Simulation summary

When half-Heusler ZrPtSn is calculated with DFT (r2SCAN), the volume is 21.6 Å³ per atom.
When triclinic TeSe (P1) is calculated with optB86b-vdW, the volume is 28.9 Å³ per atom.
We ran DFT (r2SCAN) on orthorhombic Pb3O4 (lead(II,IV) oxide) (Pbam) and found that its volume is 17.0 Å³ per atom. When Pb3O4 (P42/mbc) is measured, the volume is 18.20 Å³/atom (293 K, diffraction).
We ran r2SCAN+rVV10 on trigonal InGeSe3 (P-31m) and found that its volume is 25.6 Å³ per atom.
We ran LAK on hexagonal strontium phosphide (SrP) (P-62m) and found that its volume is 29.0 Å³ per atom. Experiment gives it a volume of 28.14 Å³/atom (diffraction).
We ran DFT (r2SCAN) on Hg3BeS4 (I-42m) and found that its volume is 22.4 Å³ per atom.
We ran DFT (r2SCAN) on orthorhombic lithium nickel germanide (Li2NiGe2) (Pbam) (no spin) and found that its volume is 15.3 Å³ per atom.
We ran DFT (r2SCAN) on FeCo3Ni3 (P63/m) and found that its volume is 10.7 Å³ per atom.
We ran r2SCAN+U on cubic BaSrNiWO6 (F-43m) and found that its volume is 12.8 Å³ per atom.
We ran DFT (r2SCAN) on hexagonal lutetium silver germanide (LuAgGe) (P-62m) and found that its volume is 19.6 Å³ per atom.
When orthorhombic vanadium manganese nickel arsenide (VMn2NiAs2) (Pmc21) is calculated with DFT (r2SCAN), the volume is 14.2 Å³ per atom.
We ran r2SCAN+rVV10 on cubic copper molybdenum selenide (Cu3MoSe4) (P-43m) and found that its volume is 21.7 Å³ per atom.
When trigonal Tl2SnSb2Se6 (P-31m) is calculated with DFT (PBEsol), the volume is 28.8 Å³ per atom.
When hexagonal molybdenum nickel germanide (Mo2Ni3Ge) (P63/mmc) (no spin) is calculated with DFT (r2SCAN), the volume is 12.4 Å³ per atom.
When tetragonal sodium lead oxide (Na6PbO5) (I4mm) is calculated with DFT (r2SCAN), the volume is 13.7 Å³ per atom. Experiment gives it a volume of 13.72 Å³/atom (diffraction).
When trigonal titanium tin oxide (Ti2SnO6) (P-31m) is calculated with r2SCAN+U+rVV10, the volume is 10.7 Å³ per atom.
We ran DFT (r2SCAN) on cubic Cr3Pt intermetallic (Pm-3n) and found that its volume is 13.9 Å³ per atom. When it is measured, the volume is 13.03 Å³/atom (diffraction).
When monoclinic CaFeO(AsO4) (C2/c) is calculated with r2SCAN+U, the volume is 12.2 Å³ per atom.
We ran r2SCAN+U on Na2MgGeO4 (P2/m) and found that its volume is 10.2 Å³ per atom.
We ran r2SCAN+U on cubic strontium copper manganese oxide (SrCu3Mn4O12) (Im-3) and found that its volume is 9.5 Å³ per atom.
When hexagonal LiClO4·3H2O (P63mc) is calculated with r2SCAN+rVV10, the volume is 8.7 Å³ per atom. In experiments on LiClO4·3H2O (P63mc), the volume is 9.38 Å³/atom (diffraction).
When orthorhombic YPt2 intermetallic (Imma) is calculated with DFT (r2SCAN), the volume is 20.0 Å³ per atom. Experiment gives YPt2 (Fd-3m) a volume of 18.12 Å³/atom (diffraction).
When Sr3Ta2O8 (R-3m) is calculated with hybrid DFT (HSE06), the volume is 15.9 Å³ per atom.
We ran DFT (r2SCAN) on tetragonal RbHCl2 (I4/mcm) and found that its volume is 26.3 Å³ per atom.
When antiperovskite Ce3AlN is calculated with DFT (r2SCAN), the volume is 24.0 Å³ per atom.
When rhombohedral sodium magnesium fluoride (Na2Mg3F8) (R-3m) is calculated with DFT (r2SCAN), the volume is 12.4 Å³ per atom.
We ran DFT (r2SCAN) on monoclinic potassium sodium aluminum oxide (K2NaAlO3) (C2/m) and found that its volume is 15.5 Å³ per atom.
When Rb2Sr3I8 (R-3m) is calculated with DFT (r2SCAN), the volume is 52.9 Å³ per atom.
We ran DFT (r2SCAN) on Zr5Au3 (P4/mmm) and found that its volume is 20.8 Å³ per atom.
When tetragonal ordered Ge0.5Si0.5S2 (I-4) is calculated with DFT (r2SCAN), the volume is 23.3 Å³ per atom.
When monoclinic silver cadmium aluminum telluride (AgCdAlTe3) (Cc) is calculated with r2SCAN+rVV10, the volume is 31.7 Å³ per atom.
When Ni2In-type magnesium germanide is calculated with DFT (r2SCAN), the volume is 19.2 Å³ per atom.